{"compound": "Fe2PdCo3Ni3", "space_group": "P31m", "method": "PBEsol", "magnetic moment per atom [μ_B/atom]": 1.41}
{"compound": "willemite-II Si3N4", "space_group": "I-43d", "system": "neutral Si vacancy, 28-atom cell, N-rich", "method": "LDA", "remark": "doubtful: it includes the strain energy of another functional's geometry", "ΔEf [eV]": 7.55}
{"compound": "rhombohedral Mg2GeSiO6", "space_group": "R3, no. 146", "system": "Al-for-Si substitution, 1 in 4", "method": "PBE", "unit-cell parameter a [Å]": 4.923, "unit-cell parameter c [Å]": 13.81, "average nearest-neighbor distance at the 6-coordinate dopant site [Å]": 1.925, "relative change in volume per atom [%]": 1.172}
{"compound": "CrNbSe4", "space_group": "Pmn21", "method": "WC", "magnetic moment per atom [μ_B/atom]": 0.41}
{"compound": "rhombohedral NaLiNb2O6", "space_group": "R3, no. 146", "method": "PBEsol", "unit-cell parameter a [Å]": 5.341, "unit-cell parameter c [Å]": 13.81}
{"compound": "SbI3", "system": "2D form", "method": "PBE0@PBE", "theoretical bandgap energy [eV]": 3.51}
{"compound": "FeTi2S4", "space_group": "C2/m", "method": "PBEsol", "DOS near EF (about ±0.2 eV) [states/eV per atom]": 0.551}
{"compound": "t-HfO2(100)", "system": "8.9 Å film", "method": "rev-vdW-DF2", "remark": "doubtful: it includes the strain energy of another functional's geometry", "surface energy [J/m2]": 1.99}
{"compound": "rhombohedral ordered Cd0.5Zn0.5Se", "space_group": "R3m, no. 160", "method": "PBE+D3(BJ)", "theoretical bandgap energy [eV]": 0.75, "experiment": "Cd0.5Zn0.5Se (alloy, F-43m): band gap 2.1 eV (experimental value quoted from Adachi's 2009 compilation)"}
{"compound": "CoCl2", "space_group": "C2/m", "system": "neutral Cl vacancy, 36-atom cell, Co-rich", "method": "PET-OMat-S (machine-learned potential)", "remark": "doubtful: it includes the strain energy of another functional's geometry", "ΔEf [eV]": 0.68}
{"compound": "orthorhombic TaWMo2Se8", "space_group": "Pmm2, no. 25", "method": "PBE+D3(BJ)", "unit-cell parameter a [Å]": 3.315, "cell parameter along the b axis [Å]": 12.62, "unit-cell parameter c [Å]": 5.746}
{"compound": "tetragonal Ta2VC3", "space_group": "I4/mmm, no. 139", "method": "PET-OMat-S (machine-learned potential)", "elastic stiffness constant C44 [GPa]": 154.2}
{"compound": "orthorhombic NbW2Mo2", "space_group": "Fmm2, no. 42", "method": "PET-OMat-S (machine-learned potential)", "incompressibility [GPa]": 252}
{"compound": "rock-salt InP(001)", "system": "13.6 Å film", "method": "r²SCAN", "DOS near EF (about ±0.2 eV) [states/eV per atom]": 0.468}
{"compound": "tetragonal Co2NiSi6(100)", "space_group": "I4/mmm, no. 139", "system": "3.8 Å film", "method": "PBEsol", "remark": "doubtful: the cell's symmetry or starting geometry may have kept it from a lower structure", "vacuum work function [eV]": 4.80}
{"compound": "IrRhAl2", "space_group": "P4/mmm", "system": "(110) surface, 4.2 Å film", "method": "LDA", "vacuum work function [eV]": 5.20}
{"compound": "ScInO3", "space_group": "R-3", "method": "SevenNet-l3i5+D3(BJ) (machine-learned potential)", "remark": "without LO-TO splitting", "highest optical phonon frequency at Γ [1/cm]": 609}
{"compound": "tetragonal BaCdPF(100)", "space_group": "P4/nmm, no. 129", "system": "6.6 Å film", "method": "PBEsol", "electron affinity χ [eV]": 2.90}
{"compound": "Co2Ni3", "space_group": "Immm", "system": "(001) surface, 18.4 Å film", "method": "PBEsol", "theoretical bandgap energy [eV]": 0.00}
{"compound": "orthorhombic CrTaO4", "space_group": "Pmn21, no. 31", "method": "PBEsol", "atomic volume [Å3/atom]": 11.8}
{"compound": "CaI2", "space_group": "Pnnm", "system": "(001) surface, 13.7 Å film", "method": "LDA", "theoretical smallest direct gap [eV]": 3.503}
{"compound": "trigonal InAl2N3", "space_group": "P3m1, no. 156", "system": "Si-for-Al substitution (site 2 of 4), 1 in 12", "method": "LDA", "remark": "doubtful", "total spin moment per cell [μB]": 0.000, "largest atomic spin magnetic moment [μB]": 0.000}
{"compound": "orthorhombic Ca3MgF8", "space_group": "Immm, no. 71", "method": "PET-MAD-S 1.6+D3(BJ) (machine-learned potential)", "energy relative to the composition-weighted average of MgF2 and CaF2 in their P42/mnm forms [meV atom⁻¹]": 25.69}
{"compound": "MgCdZn3Se5", "space_group": "Imm2", "method": "LDA", "effective mass of electrons [m_0]": 0.09}
{"compound": "rhombohedral YAlO3", "space_group": "R32, no. 155", "system": "neutral Y self-interstitial, 40-atom cell", "method": "r²SCAN", "theoretical maximum bandgap in the neighbourhood of the Fermi energy [eV]": 2.707, "theoretical HOMO-LUMO gap [eV]": 0.608}
{"compound": "Nb3MoCo2", "space_group": "Fmm2", "system": "(110) surface, 4.2 Å film", "method": "PBEsol", "vacuum work function [eV]": 4.19}
{"compound": "monoclinic CaMg2I6", "space_group": "C2/m, no. 12", "system": "2D form, 2 layers", "method": "LDA", "ionization energy [eV]": 6.80}
{"compound": "rock-salt TiC", "method": "r²SCAN", "atomic volume [Å3/atom]": 10.1, "experiment": "volume 10.13 Å³/atom (diffraction)"}
{"compound": "rhombohedral ordered InTe0.5Se0.5", "space_group": "R3m, no. 160", "system": "2D form, 3 layers", "method": "PBEsol+D3(BJ)", "effective mass of electrons [m_0]": 0.13}
{"compound": "rutile TiO2", "space_group": "P42/mnm", "method": "LDA", "formation enthalpy [eV atom⁻¹]": -3.45, "experiment": "formation enthalpy -943.9 kJ/mol (298 K, CODATA review of thermochemical data)"}
{"compound": "hexagonal Ca3S2Se(11-20)", "space_group": "P-6m2, no. 187", "system": "6.0 Å film", "method": "PBEsol", "electron affinity χ [eV]": 2.53}
{"compound": "monoclinic Hg7SeSTe5", "space_group": "Cm, no. 8", "method": "r²SCAN", "theoretical density [g/cm3]": 7.696, "average nearest-neighbour interatomic distance [Å]": 2.732, "unit-cell parameter a [Å]": 19.69, "cell parameter along the b axis [Å]": 4.560, "unit-cell parameter c [Å]": 11.14, "∠(a, c) of the conventional cell [°]": 111.7}